Simulation summary

Task: estimate the GFN1-xTB (tight binding) result for B3N2As [I-4m2] (uniaxial [110] strain of +2.25%, laterally clamped).
Answer: computed lowest direct bandgap 3.313 eV

Task: estimate the evGW@r2SCAN result for Bi4Ba3O9 [R32].
Answer: computed lowest direct bandgap 2.618 eV

Task: estimate the DFT-HSE06 result for Zn2Cd2MgTe5 [Imm2].
Answer: computed lowest direct bandgap 1.998 eV

Q: What does DFT-HSE06 give for Be3Hg2S2Te3 [Imm2]?
A: The computed lowest direct bandgap is 0.831 eV.

Experiment gives Ti2La2O7 (P21) an optical gap of 4.05 eV (from a Tauc plot, at an unstated temperature, by diffuse reflectance, on a powder).
Q: What does RS-DDH give for Ti2La2O7 [C2/m]?
A: The computed lowest direct bandgap is 6.475 eV.

Q: What does DFT-HSE06 give for MgB2GeN4 [I-42m] (at 16 gigapascals)?
A: The computed lowest direct bandgap is 4.587 eV.

In experiments on unstrained MgTe (β, wurtzite, P63mc), the band gap is 3.49 eV (direct).
Q: What does DFT-HSE06 give for wurtzite MgTe [P63mc] (+0.75% biaxial strain in the (0001) plane)?
A: The computed lowest direct bandgap is 3.213 eV, the strain energy E_s is 0.745 meV/atom and the average in-plane stress (tensile positive) is 0.491 GPa.

Experiment gives CuCNS (rhombohedral beta-CuCNS, R3m) a smallest direct gap of 3.84 eV (film, UV-vis absorption).
Q: What does DFT-PBEsol give for CuCNS [P6_3mc] ((10-10)-plane biaxial strain: +1%)?
A: The computed lowest direct bandgap is 2.274 eV.

Task: estimate the HISS result for TlPbCsCl6 [P312].
Answer: computed lowest direct bandgap 3.655 eV

Q: What does DFT-HSE06 give for Cs3RbCu2P2 [Pm] (-3.6% biaxial strain in the (100) plane, other dimensions held)?
A: The computed lowest direct bandgap is 1.691 eV.

Measurements on In0.5Al0.5N (alloy, wurtzite, P63mc) find an optical gap of 2.56 eV (film, sputtered on sapphire, degenerate n-type 10^20-10^21 cm-3, Burstein-Moss shifted).
Task: estimate the DD-r2SCANH result for ordered In0.5Al0.5N [P3m1] (+0.8% [1-100] uniaxial strain).
Answer: computed lowest direct bandgap 2.391 eV

Task: estimate the evGW@r2SCAN result for RbBiSTe [R3m].
Answer: computed lowest direct bandgap 2.365 eV

Q: What does HSE06+D3 give for Sr2SBr2 [R-3m]?
A: The computed lowest direct bandgap is 5.161 eV.

Task: estimate the DFT-HSE06 result for InZn2AgS4 [I-42m].
Answer: computed lowest direct bandgap 2.204 eV

Task: estimate the DFT-HSE06 result for AlSr2AsO6 [Fm-3m].
Answer: computed lowest direct bandgap 3.444 eV, modulus of rigidity (Hill average) 131.9 GPa, polycrystalline Young's modulus (Hill) 320.7 GPa, Poisson's ratio (Voigt–Reuss–Hill average) 0.216, speed of sound (longitudinal, polycrystalline) 7.913 km s⁻¹ and polycrystalline transverse sound velocity 4.764 km s⁻¹

Measurements on BN (hexagonal (h-BN), P63/mmc) find a smallest direct gap of 6.4 eV (film, 300 K, photocurrent spectroscopy).
Q: What does DFT-r2SCAN give for BN [P-6m2] (-4.5% [1-100] uniaxial strain)?
A: The computed lowest direct bandgap is 5.166 eV.